Computed values

Task: estimate the r2SCAN meta-GGA result for strontium copper scandium sulfide (SrCuScS3) (Cmcm).
Answer: density 4.03 g cm⁻³, decomposition energy (negative if stable) -46 meV atom⁻¹ and cohesive energy (E_coh) 4.96 eV per atom

Task: estimate the r2SCAN meta-GGA result for intermetallic LuAuAl2 (Cmcm).
Answer: density 9.51 g cm⁻³, decomposition energy (negative if stable) 11 meV atom⁻¹, cohesive energy (E_coh) 4.42 eV per atom and density of states at the Fermi level 0.26 per eV per atom

Q: What does r2SCAN meta-GGA give for sodium nickel gallium oxide (NaNi3GaO5) (R3m)?
A: The V/N is 9.7 Å³ per atom.

Q: What does r2SCAN meta-GGA give for potassium neptunium oxide (K3Np4O12) (P4mm)?
A: The V/N is 16.0 Å³ per atom.

Q: What does r2SCAN+rVV10 give for I2MnPb2Te2 (R-3m)?
A: The max. atomic moment is 4.50 μ_B, the spontaneous magnetization is 0.00 T and the ferromagnetic stabilization energy relative to the lowest competing magnetic order is -2.6 meV per magnetic atom.

Task: estimate the r2SCAN+rVV10 result for beryllium dichloride (P21/c).
Answer: theoretical Eg 7.25 eV

Task: estimate the r2SCAN meta-GGA result for AlHSiSr (P3m1).
Answer: optical dielectric constant calculated with r2SCAN 11.30

Q: What does r2SCAN meta-GGA give for intermetallic MgZrRuIn (F-43m)?
A: The theoretical Eg is 0.00 eV.

Task: estimate the r2SCAN meta-GGA result for intermetallic MoPt2Zn (Pmma) (ISPIN = 1).
Answer: theoretical Eg 0.00 eV

Task: estimate the r2SCAN meta-GGA result for intermetallic UNiBi2 (P4/nmm).
Answer: heat of formation -0.26 eV per atom

Q: What does r2SCAN+rVV10 give for strontium aluminum selenide (SrAl2Se4) (Cccm)?
A: The V/N is 26.5 Å³ per atom.

Task: estimate the DFT (PBE) result for FeSnSe2 (P-3m1).
Answer: net spin moment 0.00 μ_B/atom

Task: estimate the r2SCAN+rVV10 fit to orders result for potassium silver iron iodide (K2AgFeI6) (P21/c) (transition: Néel).
Answer: T_N^MF (total-energy mapping) 142 K, θCW (fit to energies of magnetic configurations) -276 K, magnon bandwidth from energy mapping 22 meV and magnon velocity vm by energy-mapping analysis 18.3 km/s

In experiments on LaAuCd (P-62m), the volume is 24.74 Å³/atom (diffraction).
Q: What does r2SCAN meta-GGA give for intermetallic LaAuCd (P-62m)?
A: The V/N is 25.2 Å³ per atom.

Task: estimate the the RPA on formation and cohesion (on PBEsol's orbitals) result for Heusler AlNi2Zr (remark: from hcp Zr).
Answer: energy of formation from the elements within the RPA -0.59 eV per atom

Q: What does r2SCAN meta-GGA give for scandium titanium arsenide (ScTiAs2) (R-3m)?
A: The V/N is 18.8 Å³ per atom.

In the lab, SbNS2Cl6 (Immm) shows a volume of 26.22 Å³/atom (diffraction).
Task: estimate the r2SCAN+D4 result for SbNS2Cl6 (Immm).
Answer: V/N 25.7 Å³ per atom

Q: What does r2SCAN meta-GGA give for cubic perovskite potassium calcium trifluoride?
A: The heat of formation is -3.69 eV per atom.

Q: What does r2SCAN meta-GGA give for potassium mercury oxide (K2HgO2) (I4/mmm)?
A: The density is 4.86 g cm⁻³, the decomposition energy (negative if stable) is -239 meV atom⁻¹ and the cohesive energy (E_coh) is 2.77 eV per atom.

Task: estimate the DFT (PBE) result for silver copper chloride (AgCuCl2) (I-42d).
Answer: V/N 23.5 Å³ per atom

Q: What does r2SCAN+rVV10 give for intermetallic K4ZnBi2 (C2221)?
A: The net spin moment is 0.00 μ_B/atom.

Q: What does r2SCAN+D4 give for HfNbI5 (P-1)?
A: The theoretical Eg is 1.13 eV.

Q: What does r2SCAN meta-GGA give for LiSr5Si2Bi (Pnma)?
A: The density is 4.02 g cm⁻³ and the cohesive energy (E_coh) is 3.07 eV per atom.

Task: estimate the r2SCAN meta-GGA result for Na2MgCl4 (Pbam).
Answer: density 2.27 g cm⁻³, decomposition energy (negative if stable) 8 meV atom⁻¹ and cohesive energy (E_coh) 3.42 eV per atom